First-principles data

When BiAgOTe (P4/nmm) is calculated with AM05, the volume is 20.6 Å³ per atom.

When MgHgTe2 (I-42d) is calculated with r2SCAN, the volume is 34.6 Å³ per atom.

We ran r2SCAN on CoPtO2 (R-3m) (10 GPa) and found that its volume is 9.9 Å³ per atom.

When Be4CdS2Se3 (Imm2) (-3% uniaxial deformation along [010]) is calculated with LDA, the volume is 16.9 Å³ per atom.

We ran PBEsol on Sr4SbPBr2 (I-4m2) and found that its volume is 32.8 Å³ per atom.

When pyrite-type PdSe2 is calculated with PET-OMAD-S (machine-learned potential), the volume is 19.4 Å³ per atom. As measured, PdSe2 (Pbca) has a volume of 21.20 Å³/atom (diffraction).

We ran PET-OMat-S+D3(BJ) (machine-learned potential) on cubic K2CsSb (-1% biaxial strain parallel to (001)) and found that its volume is 38.9 Å³ per atom.

We ran rev-vdW-DF2 on CdI2-type SnSe2 (+1% uniaxial deformation along [0001]) and found that its volume is 26.5 Å³ per atom. Measurements on unstrained SnSe2 (P-3m1) find a volume of 25.64 Å³/atom (diffraction).

When Ir3Mg (Imm2) (-1.5% biaxial strain parallel to (001)) is calculated with MS-B86bl, the volume is 14.0 Å³ per atom.

When GaNi2Co (P4/mmm) (-1% uniaxial deformation along [001]) is calculated with MACE-MPA-0 (machine-learned potential), the volume is 11.5 Å³ per atom.

When C40 VSi2 (P6222) (+1% biaxial strain parallel to (11-20)) is calculated with LDA, the volume is 12.5 Å³ per atom. In the lab, unstrained VSi2 (P6422) shows a volume of 12.82 Å³/atom (diffraction).

We ran SOGGA on La2RuSe (R-3m) and found that its volume is 26.2 Å³ per atom.

We ran PET-MAD-S 1.6 (machine-learned potential) on Ca2InCuP2 (P-6m2) and found that its volume is 21.6 Å³ per atom.

When AuPtLaMg (R3m) is calculated with PBEsol, the volume is 21.7 Å³ per atom.

We ran TM on SrCdSi (I-4m2) and found that its volume is 25.9 Å³ per atom.

We ran rigid-ion Morse (force field) on rhombohedral BaTiO3 (R3m) (at 5 GPa) (remark: doubtful) and found that its volume is 12.5 Å³ per atom. When BaTiO3 (R3m) at ambient pressure is measured, the volume is 12.85 Å³/atom (diffraction).

When Cu3Ni (P4/mmm) is calculated with r2SCAN, the volume is 11.1 Å³ per atom.

When Zn3HgSSeTe2 (Cm) is calculated with r2SCAN, the volume is 26.2 Å³ per atom.

When Ti3PbBaO8 (Cm) is calculated with PBEsol, the volume is 14.1 Å³ per atom.

When Tl2PtBr4Cl2 (I4/mmm) is calculated with PET-OMAD-S (machine-learned potential), the volume is 27.6 Å³ per atom.

We ran HSE06 on Al3Ga3P2Sb4 (P3m1) (-1.5% uniaxial deformation along [11-20]) and found that its volume is 25.8 Å³ per atom.

When ZrAl2Ga (I4/mmm) is calculated with r²SCAN+D3(BJ)-ATM, the volume is 17.2 Å³ per atom.

We ran r²SCAN+rVV10 on h-BN and found that its volume is 8.8 Å³ per atom. In the lab, it shows a volume of 9.04 Å³/atom (diffraction).

We ran PBEsol on ZrSc2Mg2 (I4/mmm) and found that its volume is 22.8 Å³ per atom.